Calculated properties

Formula	Space group	Case	Functional	Volume [Å³ per atom]	measured
NaIBr6	No. 148	-	vdW-DF-C09	29.6	-
Co4In3Ge	Pmmm	-	PET-OMat-S (machine-learned potential)	14.7	-
Zn2AlNO2	Cmc21	-	r2SCAN	11.3	-
BiAlO3	Cm	-	HSE06	12.0	-
Hf4N	Pm-3m	-2.25% uniaxial strain along [001]	PBEsol	17.5	-
AlWO4	No. 12	(001) plane strained biaxially by +1%	PET-OMAD-S+D3(BJ) (machine-learned potential)	9.9	unstrained AlWO4 (C2/m): volume = 9.78 Å³/atom (diffraction)
ordered Si0.5Ge0.5	No. 156	-	revTPSS	21.0	-
Cd4PbTeSe4	No. 8	-	LDA	29.7	-
Al2SbBi	No. 115	-	r2SCAN+SOC	30.8	-
Y3O	No. 182	-	PBEsol	22.4	-
Mo3WS4Se2Te2	No. 156	-	HSE06+D3(BJ)	18.6	-
Au2CaSrP2	No. 164	-	PET-OMAD-S (machine-learned potential)	21.3	-
Cd4ZnSTe4	R3m	-0.5% biaxial strain in the (11-20) plane	PBEsol	30.7	-
Li2MgGeSe3S	P1	-	LDA	22.4	-
Al3InP2As2	No. 38	-	r2SCAN+SOC	22.9	-
MnHgCl2	C2/m	+2.4% biaxial strain in the (010) plane	r2SCAN	28.2	-